First-principles data

At the PBE+D3(BJ) level, Zr3Se4Te2 (space group P-3m1) shows a ΔHf of -1.2 eV atom⁻¹.
At the DFT (r2SCAN) level, WHfSi (space group P3m1) shows an electronic density of states near the Fermi level (within about 0.2 eV) of 0.434 states/eV per atom, an average Fermi velocity of 3.365 10⁵ m/s, a Hill shear modulus of 33.74 GPa, a polycrystalline Young's modulus (Hill) of 94.72 GPa, a single-crystal elastic constant C11 of 207.3 GPa and a single-crystal elastic constant C12 of 121.5 GPa.
According to PBE+U, SnVSrBaO6 (space group P3m1) has a largest atomic spin magnetic moment of 0.966 Bohr magnetons.
According to SevenNet-l3i5+D3(BJ) (machine-learned potential), lanthanum aluminum oxide (space group P3m1) has a volume of 13 Å^3/atom. Experimentally, LaAlO3 (Pm-3m) has a volume of 11.08 Å³/atom (diffraction).